Cu3AsS4 (Pmn21): theory against experiment

Volume. Calculations give 18.56 Å³/atom with MACE-MPA-0 (machine-learned potential), 18.08 Å³/atom with r2SCANh, 17.27 Å³/atom with DFT (LDA), 18.72 Å³/atom with DFT-PBE, 18.09 Å³/atom with DFT (r2SCAN), 17.79 Å³/atom with HSEsol, 17.41 Å³/atom with PBEsol+D3(BJ), 18.6 Å³/atom with PET-OMat-S (machine-learned potential), 17.59 Å³/atom with HSE06+D3, 18.46 Å³/atom with hybrid DFT (HSE06), 18.14 Å³/atom with PET-MAD-S 1.6 (machine-learned potential), 17.86 Å³/atom with r2SCAN+rVV10, 17.75 Å³/atom with DFT-PBEsol and 18.09 Å³/atom with PBE+D3(BJ). Measurements give 18.46 Å³/atom (diffraction).

Lattice thermal conductivity at 300 K. Calculations give 4.7 W/(m K) with DFT (r2SCAN) and 3.78 W/(m K) with Boltzmann equation in the hybrid HSE06. Experiment gives 3.02 W/(m K) (thermal conductivity, enargite).

Formation energy. Calculations give -0.324 eV/atom with DFT (LDA), -0.285 eV/atom with PBEsol+D3(BJ), -0.285 eV/atom with r2SCAN+rVV10, -0.207 eV/atom with DFT-PBE, -0.334 eV/atom with HSEsol, -0.211 eV/atom with PET-OMat-S (machine-learned potential), -0.28 eV/atom with HSE06+D3, -0.241 eV/atom with PET-OMAD-S (machine-learned potential), -0.241 eV/atom with DFT-PBEsol, -0.283 eV/atom with DFT (r2SCAN), -0.303 eV/atom with hybrid DFT (HSE06), -0.308 eV/atom with PET-MAD-S 1.6 (machine-learned potential) and -0.315 eV/atom with r2SCANh. Experiment gives -172.2 kJ/mol, or -0.2231 eV/atom (formation enthalpy, powder, 298 K, EMF) and -179 kJ/mol, or -0.2319 eV/atom (formation enthalpy, enargite, 298.15 K).